DFT results

crystal  symmetry  method  result  experimental value
Mn2PtNi5 intermetallic  Cmmm  PBEsol  density 10.84 g/cm³; mean distance to the nearest neighbour 2.488 Å; lattice constant a 7.163 Å; lattice constant b 7.192 Å; lattice constant c 3.559 Å; mean distance from the Mn site to its 12 nearest neighbours 2.531 Å  -
CaCu2Ge2  I4/mmm  PBEsol  density 6.121 g/cm³; mean distance to the nearest neighbour 2.565 Å; lattice constant a 4.098 Å; lattice constant c 10.09 Å; mean distance from the Ca site to its 16 nearest neighbours 3.201 Å  a = 4.14, c = 10.23 Å